ordered TiTa0.5Nb0.5Cu4 [C2/m], +2% biaxial strain in the (010) plane | HSE | computed electronic band gap 0.00 eV
TaW5 [Cmmm] | r2SCAN+D3(BJ) | computed electronic band gap 0.00 eV
Ga2PN [P4/mmm] | HSE | computed electronic band gap 0.00 eV
Au6MgAl [Fm-3m] | mBEEF | computed electronic band gap 0.00 eV
Mo2RhNi [Pmmm] | HSE | computed electronic band gap 0.00 eV
Ga2AlAsBi2 [P3m1] | TM | computed electronic band gap 0.00 eV
Ba2YAsO6 [Fm-3m] | GW (G0W0 from HSE06) | computed electronic band gap 6.30 eV
Sc2InAlN4 [C2/m], -2.4% uniaxial strain along [100], other dimensions held | HSE | computed electronic band gap 2.71 eV
Te4Sb3AsBr4 [Cm], on the lattice of Te4Sb3AsI4 | DSH | computed electronic band gap 1.41 eV
ordered MgS0.5Se0.5 [P-4m2] | DD-PBE0 | computed electronic band gap 4.36 eV
ordered Sc0.25Al0.75N [P3m1], -0.5% biaxial strain in the (0001) plane | DD-RSH-CAM | computed electronic band gap 5.01 eV
GdTaSbO [P4/nmm] | GGA-PBEsol | computed electronic band gap 0.00 eV
zinc carbodiimide [R-3m] | HSE | computed electronic band gap 3.42 eV; vs experimental value: ZnCN2 (I-42d): band gap = 4.32 eV (indirect gap)
Be3ZnSe4 [P-43m], at 7.5 GPa | DD-RSH-CAM | computed electronic band gap 3.83 eV
AlCu [P6/mmm] | HSE | computed electronic band gap 0.00 eV; vs experimental value: AlCu (C2/m): band gap = 0 eV (metallic, no gap)
Hf3Pb [Cmcm] | HSE | computed electronic band gap 0.00 eV